{"compound": "liberite (Li₂BeSiO₄)", "method": "r2SCAN", "net moment [μB per atom]": 0.0}
{"compound": "YF3", "space_group": "P-3c1", "method": "r2SCAN0", "remark": "without LO-TO splitting", "top optical phonon [cm⁻¹]": 497, "lab value": "YF3 (Pnma): highest zone-centre phonon = 514 cm⁻¹ (295 K, polarized Raman)"}
{"compound": "As2 In2 Sr1", "space_group": "R3̄m", "method": "r2SCAN", "bulk modulus [GPa]": 50}
{"compound": "Mo1 Se2", "space_group": "R3m", "method": "PBEsol, with HSE06's band energies", "size of the Seebeck coefficient with 10¹⁸ holes per cm³, by that model [μV/K]": 420, "holes' density-of-states mass on HSE06's bands [mₑ]": 0.78, "weighted hole mobility, the mobility times the density-of-states mass to the power 3/2 [cm²/(V s)]": 160, "hole mobility in the basal plane, where the crystal is tetragonal, trigonal or hexagonal [cm²/(V s)]": 290}
{"compound": "Hf3 N4 Nb1", "space_group": "R3̄m", "method": "G0W0 from r2SCAN", "lifetime of electrons at 2 eV by G0W0 [fs]": 6.5, "inelastic mean free path of electrons at 2 eV by G0W0 [nm]": 3.7, "inelastic mean free path of electrons at 5 eV by G0W0 [nm]": 0.8, "lifetime of holes at 2 eV by G0W0 [fs]": 5.4, "inelastic mean free path of holes at 2 eV by G0W0 [nm]": 4.5}
{"compound": "Bi3 Te1 Y4", "space_group": "I4/mmm", "method": "PBEsol", "net moment [μB per atom]": 0.0}
{"compound": "Aurivillius-phase CaBi₂Ta₂O₉", "space_group": "Cmc2₁", "method": "r2SCAN's bands fitted to HSE06's (with spin-orbit coupling)", "band gap of the bands used, in HSE06 with spin-orbit coupling [eV]": 4.01}
{"compound": "Cd2 Hg2 Mg1 Te5", "space_group": "I4̄m2", "method": "Boltzmann equation in r2SCAN+rVV10", "share of the lattice thermal conductivity that is tunnelling between modes at 300 K by the Boltzmann equation in r2SCAN [%]": 13.60, "ratio of the best direction's lattice thermal conductivity to the worst's at 300 K by the Boltzmann equation in r2SCAN": 1.50, "lattice thermal conductivity in its worst direction at 300 K by the Boltzmann equation in r2SCAN [W/(m K)]": 0.50, "mean width of the phonons, as a share of their frequency, at 300 K by the Boltzmann equation in r2SCAN [%]": 5.80, "mean lattice thermal conductivity at 300 K by the Boltzmann equation in r2SCAN [W/(m K)]": 0.66}
{"compound": "Mn5 O8", "space_group": "C2/m", "method": "r2SCAN+U", "net moment [μB per atom]": 0.0}
{"compound": "face-centered cubic Pd", "system": "(2 1 1) surface", "method": "r2SCAN", "work function [eV]": 5.0, "lab value": "Pd (Fm-3m): work function = 4.99 eV (value at 0 K, vacuum thermionic emission)"}
{"compound": "hexagonal FeInO3", "space_group": "P63/mmc", "system": "start: r²SCAN", "method": "DFT (r2SCAN)", "band gap of the r2SCAN run from which G0W0 starts [eV]": 1.32}
{"compound": "Bi1 Ga1 Mg2 N4", "space_group": "Pmn2₁", "system": "(0 1 0) surface", "method": "r2SCAN", "surface energy [J/m²]": 1.3}
{"compound": "CsHS3", "space_group": "P21", "method": "r2SCAN+rVV10", "energy of formation [eV per atom]": -0.6}
{"compound": "Cr₂GaC MAX phase", "system": "(101̄2) surface", "method": "PBEsol", "surface energy [J/m²]": 2.3}
{"compound": "Cr5Se8", "space_group": "C2/m", "method": "r2SCAN", "volume [Å³ per atom]": 23}
{"compound": "Au3 In4 La1", "space_group": "P4/mmm", "system": "(1 0 1) surface", "method": "PBEsol", "work function [eV]": 3.7}
{"compound": "Zr3O", "space_group": "R-3c", "method": "r2SCAN", "mean ε2 of the transitions between bands from 800 to 2500 nm": 35.3, "mean absorption of a small sphere in water from 700 to 1350 nm [μm² per μm³]": 4.4, "mean absorption of a small sphere in water from 400 to 700 nm [μm² per μm³]": 13.3}
{"compound": "ordered CdSe₀.₈S₀.₂", "space_group": "I4̄", "method": "r2SCAN+rVV10", "bulk modulus [GPa]": 56}
{"compound": "Ga1 Nb4 Ni1", "space_group": "P4/mcc", "method": "r2SCAN", "net moment [μB per atom]": 0.0}
{"compound": "N2 Sc3", "space_group": "R3̄m", "system": "(0001) surface", "method": "r2SCAN", "surface energy [J/m²]": 1.3}
{"compound": "Ba3Hf2O7", "space_group": "I4/mmm", "method": "B3LYP", "electronic permittivity": 3.90, "lowest optical vibration at Γ [cm⁻¹]": 64, "highest vibration at Γ, with the longitudinal shift [cm⁻¹]": 668}
{"compound": "Al3 As2 Cu1 Te2", "space_group": "P4̄m2", "method": "a fit to the RPA's screening (on r2SCAN's bands)", "inverse range of the screening [Å⁻¹]": 1.18}
{"compound": "kappa-Hf₉W₄S", "method": "r2SCAN", "shear modulus [GPa]": 46, "Young's modulus [GPa]": 125}
{"compound": "Fe3 Mn1", "space_group": "Pm3̄n", "system": "(2 1 0) surface", "method": "r2SCAN", "work function [eV]": 4.2}
{"compound": "Al2 K2 O7 Sb2", "space_group": "P3̄m1", "method": "r2SCAN", "lattice thermal conductivity along a at 300 K by the Boltzmann equation in r2SCAN [W/(m K)]": 2.50, "lattice thermal conductivity along b at 300 K by the Boltzmann equation in r2SCAN [W/(m K)]": 2.50, "lattice thermal conductivity along c at 300 K by the Boltzmann equation in r2SCAN [W/(m K)]": 1.10, "free path beyond which half of the heat is carried at 300 K by the Boltzmann equation in r2SCAN [nm]": 5.7, "mean lattice thermal conductivity with one isotope of each element at 300 K by the Boltzmann equation in r2SCAN [W/(m K)]": 2.03, "share of the heat-carrying phonons' scattering that is by four-phonon collisions at 300 K by the Boltzmann equation in r2SCAN [%]": 29.8}
{"compound": "Cd1 Mg1 S1 Te1", "space_group": "R3m", "method": "r2SCAN+rVV10", "volume [Å³ per atom]": 28}
{"compound": "CuCdSeI", "space_group": "Pna21", "method": "r2SCAN+rVV10", "volume [Å³ per atom]": 28}
{"compound": "Ti3TlN", "space_group": "Pm-3m", "method": "r2SCAN", "energy of formation [eV per atom]": -0.9}
{"compound": "Fe12 Gd2 P7", "space_group": "Pm", "method": "r2SCAN", "bulk modulus [GPa]": 123}
{"compound": "Se4 Ta1 Ti1", "space_group": "P2/m", "method": "r2SCAN+D4", "shear modulus [GPa]": 26, "Young's modulus [GPa]": 64}
{"compound": "In2 S5 Zn2", "space_group": "R3m", "method": "r2SCAN+rVV10", "lattice thermal conductivity in its best direction at 300 K by the Boltzmann equation in r2SCAN [W/(m K)]": 4.25}
{"compound": "MgGa2GeN4", "space_group": "I-42m", "method": "Meep, on r2SCAN with the gap of HSE06", "efficiency of a flat lens's zone at 532 nm [%]": 41.9}